First-principles data

Formula & Symmetry & System & Theory & Remark & Calculated largest energy gap near the Fermi level [eV] & Calculated energy separation between the highest filled and lowest empty states [eV] & experimental value \\
\hline
sulvanite-type Cu$_3$VSe$_4$ & - & tellurium replacing selenium (Te$_{\mathrm{Se}}$), 1/16 substitution & PBE & - & 0.783 & 0.783 & - \\
Gd$_2$O$_2$Se & P-3m1, no. 164 & fluorine replacing oxygen (FO), with 16.7% fluorine & PBEsol & - & 1.537 & 0.000 & undoped Gd2O2Se (P-3m1): band gap 3.6 eV (powder) \\
tetragonal dipotassium tetrachloroplatinate & P4/mmm & substitutional sulfur on the chlorine site (SCl), 1 in 16 & PBEsol & - & 1.191 & 0.213 & - \\
MoTe$_2$ & - & two-dimensional crystal & HSE06 & - & 1.594 & 1.594 & - \\
ordered Mg$_{0.25}$Zn$_{0.75}$Te & Amm2, no. 38 & antimony replacing tellurium (SbTe) (next to 1 Mg and 3 Zn), doped with 25% antimony and biaxially strained by -0.75% in the (001) plane & PBE & - & 0.541 & 0.000 & undoped Mg0.25Zn0.75Te (alloy, F-43m): band gap 2.4 eV (UV-vis-NIR transmittance) \\
Ge$_2$N$_2$O & Cmc2$_1$, no. 36 & neutral germanium vacancy (VGe), 30-atom supercell & vdW-DF-C09 & - & 1.539 & 0.134 & - \\
Ga3Al2P2As3 & Cm & neutral As-on-P antisite (next to 3 Al and 1 Ga), 30-atom cell & PW91 & - & 1.017 & 1.017 & - \\
ordered In$_{0.5}$Al$_{0.5}$As$_{0.5}$Sb$_{0.5}$ & R3m, no. 160 & neutral antimony vacancy (VSb), -1.2% biaxial epitaxial strain on (0001) (ordered-phase indexing), 28-atom simulation cell & PW91 & doubtful: the moment doesn't fit the electron count, so bands are partly filled on this k-mesh & 0.466 & 0.000 & - \\